Calculated properties

cesium rubidium platinum antimonide (CsRb₃Pt₂Sb₄) (Amm2, no. 38) by HSE → calculated energy gap 1.21 eV
ZrAuGa intermetallic (P6₃/mmc, no. 194) by HSE → calculated energy gap 0.00 eV
RbBrF (I4/mmm, no. 139) by HSE → calculated energy gap 3.69 eV
Pt4CoNi (P4/mmm), 1 + 1 superlattice by LDA → calculated energy gap 0.00 eV
Ta₄MoWFe₂ intermetallic (P4/mmm, no. 123), 2 + 2 superlattice by GGA-PBEsol → calculated energy gap 0.00 eV
barium molybdenum tungsten oxide (Ba₂MoWO₈) (P2/c, no. 13), 2 + 2 superlattice by DD-r2SCANH → calculated energy gap 7.14 eV
tantalum niobium telluride (TaNbTe₄) (P3m1, no. 156), 4 + 4 superlattice by HSE06+D3(BJ) → calculated energy gap 0.00 eV
Ta₆FeRu intermetallic (Amm2, no. 38), 1 + 1 superlattice by optB86b-vdW → calculated energy gap 0.00 eV
Mg₂SnSiN₄ (Cm, no. 8), 1 + 1 superlattice by HSE → calculated energy gap 2.64 eV
CaMgLa₂Ga₈ intermetallic (P4̄m2, no. 115), 2 + 2 superlattice by HSE → calculated energy gap 0.00 eV
rock-salt CaO (Fm-3m) by evGW0@r2SCAN → calculated energy gap 6.36 eV; vs experiment: band gap = 7.03 eV
In₂SbAs (P4/nmm, no. 129), 2 + 2 superlattice by r²SCAN → calculated energy gap 0.00 eV; vs experiment: InAs0.50Sb0.50 (alloy, zinc blende, F-43m): band gap = 0.11 eV (film, 5 K, magneto-infrared transmission)
Eu₂HFCl₂ (P2₁/m, no. 11), 2 + 2 superlattice by HSEsol → calculated energy gap 2.41 eV
Ti₂AgAu intermetallic (Pmm2, no. 25), 1 + 1 superlattice by MS2 → calculated energy gap 0.00 eV
SrCaAg₂AsP (P3m1, no. 156), 1 + 1 superlattice by GGA-PBEsol → calculated energy gap 0.00 eV
CoAgCu₄ intermetallic (C2/m, no. 12), 2 + 2 superlattice by HSE → calculated energy gap 0.00 eV